Simulation summary

DFT (PBEsol) run on Ag5 Bi2 Cu1 (space group Pm, monoclinic) finished: V/N = 19.1 A^3/atom
DFT (PBE) run on La1 O3 Y1 (space group P3m1, trigonal), -3.6% biaxial strain in the (11-20) plane, other dimensions held finished: calculated minimum vertical band gap = 4.436 eV
SCAN run on NbWCAs (space group Pmma) (remark: doubtful: it includes the strain energy of another functional's geometry) finished: formation energy = -0.01 eV/atom
rSCAN run on Cu2 Si4 Ta1 Y1 (space group P4mm, tetragonal), +2.4% biaxial strain in the (110) plane finished: density of electronic states g(E) within roughly 0.2 eV on either side of the Fermi level = 0.266 states/eV per atom
DFT (PBEsol) run on Pd4 S1 (space group P-42_1c, tetragonal) finished: V/N = 14.5 A^3/atom
DFT (PBE) run on Mo1 O5 Pb2 (space group C2/m, monoclinic), +2% uniaxial strain along [010] finished: V/N = 18.8 A^3/atom; vs expt.: unstrained Mo1 O5 Pb2 (C2/m): volume = 17.19 Å³/atom (293 K, diffraction)
GFN1-xTB (tight binding) run on anatase TiO2, -2% biaxial strain in the (110) plane (remark: without LO-TO splitting) finished: top zone-centre optical mode = 573 cm-1; vs expt.: unstrained TiO2 (anatase, I41/amd): highest zone-centre phonon = 639 cm⁻¹ (powder, Raman)
DFT (LDA) run on In2GaAlO6 (space group Cm) finished: electron effective mass m* = 0.22 m0
DFT (PBEsol) run on As1 Ca3 Cl3 (space group Pm-3m, cubic) finished: length of lattice vector a = 5.687 angstrom, volumetric mass density = 2.723 g/cm³, average distance from each atom to its closest neighbor = 2.843 angstrom; vs expt.: a = 5.76 Å
DFT (PBE) run on LaIr3Si2 (space group P6/mmm) finished: V/N = 17.0 A^3/atom
DFT (PBEsol) run on TiPd2Mg (space group P4/mmm) finished: lowest optical phonon frequency at Γ (imaginary shown as negative) = 95.44 cm-1
GW (G₀W₀@PBE) run on hexagonal diamond Si, +1% uniaxial strain along [1-100], other dimensions held finished: calculated minimum vertical band gap = 1.512 eV; vs expt.: unstrained Si (Fd-3m): smallest direct gap = 3.48 eV
r²SCAN+rVV10 run on MoSSe (space group P-6m2) finished: electron effective mass m* = 0.62 m0
DFT (PBEsol) run on Ge3Sb4 (space group P31c) (remark: without LO-TO splitting) finished: top zone-centre optical mode = 208 cm-1
PET-OMat-S (machine-learned potential) run on As1 Ga1 In2 Sb2 (space group P3m1, trigonal) finished: c44 = 19.43 GPa, Poisson's ratio (Voigt–Reuss–Hill average) = 0.278, Vickers hardness (empirical model) = 3.214 GPa, polycrystalline longitudinal sound velocity = 3.606 km/s, vt (polycrystal) = 1.998 km/s, ΘD (elastic) = 208.6 K
DFT (r2SCAN) run on Li2NbTaO6 (space group R3) finished: calculated band gap Eg = 4.50 eV
PBE+U run on Ag2 Ge1 O5 V1 (space group P4/nmm, tetragonal) finished: formation energy = -1.60 eV/atom
HSEsol run on Hf2TiS6, sheet finished: ionisation energy = 6.65 eV
DFT (r2SCAN) run on Mo1 Ru3 (space group P3m1, trigonal), +3% uniaxial strain along [0001], other dimensions held finished: elastic strain energy = 21.85 meV/atom, uniaxial stress (+ tensile, − compressive) = 16.19 GPa
DFT (PBEsol) run on Al1 Co1 Nb1 Ni1 (space group P4mm, tetragonal) finished: density of electronic states g(E) within roughly 0.2 eV on either side of the Fermi level = 0.678 states/eV per atom, Fermi velocity averaged over the Fermi surface = 3.243 10⁵ m/s, largest on-site spin moment = 0.000 μB
DFT (PBEsol) run on CaMgTe2 (space group P3m1), +1.2% biaxial strain in the (0001) plane finished: strain perpendicular to the (0001) plane = -1.568 %
WC run on C1 Nb2 (space group P-3m1, trigonal) finished: density of electronic states g(E) within roughly 0.2 eV on either side of the Fermi level = 0.478 states/eV per atom
PBE+D3(BJ) run on ZrTiSn2Se8 (space group P2/m), on the lattice of ZrTiSn2S8 finished: average distance from each atom to its closest neighbor = 2.597 angstrom, average nearest-neighbor distance at the 3-coordinate Se site = 2.630 angstrom
DFT (PBEsol) run on C2 Mo1 Ta1 (space group R-3m, rhombohedral), +1.2% biaxial strain in the (10-10) plane finished: total density of states (TDOS) at EF = 0.438 states/eV per atom, Fermi velocity averaged over the Fermi surface = 6.159 10⁵ m/s, elastic strain energy = 6.224 meV/atom, half-trace of the in-plane stress tensor (compression negative) = 7.739 GPa
GFN1-xTB (tight binding) run on As2 Ga3 P1 (space group Cm, monoclinic) finished: V/N = 23.4 A^3/atom
DFT (PBEsol) run on wurtzite CdTe, at 0.5 GPa finished: length of lattice vector a = 4.573 angstrom, lattice constant c = 7.502 angstrom, volumetric mass density = 5.866 g/cm³, average distance from each atom to its closest neighbor = 2.804 angstrom, minimum first-shell distance around Cd = 2.804 angstrom, largest Cd–ligand distance in the first coordination shell = 2.808 angstrom; vs expt.: CdTe (P63mc) at ambient pressure: a = 4.57, c = 7.47 Å; CdTe (wurtzite, P63mc) at ambient pressure: density = 5.9 g/cm³ (300 K)
DFT (PBE) run on MnSO4 (space group Cmcm), +0.8% uniaxial strain along [010] finished: V/N = 12.6 A^3/atom; vs expt.: unstrained MnSO4 (Cmcm): volume = 12.09 Å³/atom (diffraction)
DFT (PBEsol) run on B11 TiCu, at 16 GPa finished: V/N = 12.6 A^3/atom; vs expt.: TiCu (P4/nmm) at ambient pressure: volume = 14.22 Å³/atom (diffraction)
DFT (PBEsol) run on Fe2 O6 Sr1 Ti1 (space group R32, rhombohedral) finished: V/N = 10.4 A^3/atom
DFT (LDA) run on Cu3 Ni3 Sn2 (space group R3m, rhombohedral), at 6 GPa finished: calculated band gap Eg = 0.00 eV
DFT (LDA) run on N8 Si5 Ti1 (space group I-4, tetragonal), at 9 GPa (remark: doubtful) finished: electron effective mass m* = 2.52 m0
PBE+D3 run on In8P7As (space group Cm), -1% biaxial strain in the (010) plane finished: calculated band gap Eg = 0.61 eV